Computed values

PBE gives the (210) facet of IrAc (Pm-3m) a surface formation energy of 0.74 J m⁻².

r2SCAN predicts that Li2MgO2 (P-3m1) has a crystallographic density Dx of 2.77 g/cm3, an E_compound − E_competing phases of 29 meV per atom and an atomization energy per atom of 4.46 eV atom⁻¹.

band alignment in G0W0 (on r²SCAN's bands) predicts that the (0001) facet of TiTl2TeO6 (R3) has a G0W0 ionization potential of 5.89 eV and an E_vac − E_CBM (G0W0, most stable face) of 2.93 eV.

r2SCAN gives Pd2Pt2Te (Cmcm) a volume of 18.7 Å3/atom.

r2SCAN gives LaNi3CuZn (P2/m) a net magnetic moment μ of 0.00 μB/atom.

r2SCAN gives YRhIn (P-62m) a net magnetic moment μ of 0.00 μB/atom.

PBE predicts that the (111) facet of BaLi2Ge (Pmmn) has a work function φ of 2.74 eV.

r2SCAN predicts that Pd7Y3Ca3 (R3) has a net magnetic moment μ of 0.00 μB/atom.

PBE gives A15 V3Pt (Pm-3n) a volume of 13.9 Å3/atom. Measurements on it find a volume of 13.89 Å³/atom (diffraction).

r2SCAN gives Co3Y (R-3m) a formation energy per atom of -0.09 eV atom⁻¹.

rev-vdW-DF2 predicts that La2GeI2 (R-3m) has a volume of 37.1 Å3/atom. Experiment gives it a volume of 37.51 Å³/atom (diffraction).

r²SCAN+rVV10 gives Zn2GeS4 (I-4) a crystallographic density Dx of 3.88 g/cm3 and an atomization energy per atom of 3.54 eV atom⁻¹.